Crystal & Symmetry & Theory & Cell volume per atom [Å³ per atom] & experiment \\
\hline
LiBa2NpO6 & C2/m & r²SCAN & 15 & - \\
orthorhombic Sc₂Pt₂Ga & Immm, No. 71 & r²SCAN & 18 & - \\
ZrPdAl2 & P4/mmm & r²SCAN & 17 & - \\
tetragonal CuFeTeO₆ & P4₂nm, No. 102 & r2SCAN+U & 11 & - \\
tetragonal SrRhPdGe₂ & I-4m2, No. 119 & r²SCAN & 19 & - \\
tetragonal Hf₃Au₅ & P4/mmm, No. 123 & r²SCAN & 19 & - \\
orthorhombic Sn₄As₃Se & Cmmm, No. 65 & r2SCAN+rVV10 & 24 & - \\
monoclinic BiMoO₄Cl & C2/m, No. 12 & r²SCAN & 19 & - \\
orthorhombic AlReCl₈ & Cmcm, No. 63 & r2SCAN+rVV10 & 26 & - \\
orthorhombic MgNi₅B₂ & Immm, No. 71 & r²SCAN & 10 & - \\
orthorhombic Tl₂BaPaCl₈ & Pmmm, No. 47 & r2SCAN+rVV10 & 30 & - \\
tetragonal Ag₂Au₄Sb & I4/mmm, No. 139 & r²SCAN & 19 & - \\
tetragonal Ca₂Pd₄InSn₃ & P-4m2, No. 115 & r²SCAN & 22 & - \\
Mn2Fe(PO4)3 & C2/c & r2SCAN+U & 12 & - \\
MgNiSiO4 & Pnma & r2SCAN+U & 10 & - \\
CsUPuO6 & Imma & r2SCAN+U & 19 & - \\
SnVS3 & Pnma & r2SCAN+rVV10 & 20 & - \\
trigonal BiPd₂Se₃ & P-3m1, No. 164 & r²SCAN & 22 & - \\
Ca2RhIrSb2 & Ibam & r²SCAN & 23 & - \\
AcCoH6 & R-3m & r²SCAN & 9 & - \\
trigonal La₃P₂Se & P-3m1, No. 164 & r2SCAN+rVV10 & 28 & - \\
monoclinic Au₂ZnAl & Cm, No. 8 & r²SCAN & 16 & - \\
La2PtAl6Ge4 & R-3m & r²SCAN & 21 & - \\
tetragonal Hf₂Ni₂Ir₂ZnAl & P-4m2, No. 115 & r²SCAN & 15 & - \\
triclinic C₁₅H₁₅N₃O₃S & P-1, No. 2 & r2SCAN+rVV10 & 10 & - \\
monoclinic FeV₂Se₄ & C2/m, No. 12 & r²SCAN & 19 & - \\
tetragonal Sr₂Mg₃ZnGe₄ & P-4m2, No. 115 & r²SCAN & 23 & - \\
orthorhombic Ba₂Te₂Se₅ & Imma, No. 74 & r2SCAN+rVV10 & 35 & - \\
Mg5AuIn2 & Pbam & r²SCAN & 21 & - \\
monoclinic Tl₄SnS₄ & P2₁/c, No. 14 & r2SCAN+rVV10 & 28 & volume 28.52 Å³/atom (293 K, diffraction) \\
triclinic NiC₈H₁₂S₄ & P-1, No. 2 & r2SCAN+rVV10 & 11 & volume 11.49 Å³/atom (293 K, diffraction) \\
monoclinic BaAgAsS₃ & C2/m, No. 12 & r2SCAN+rVV10 & 25 & - \\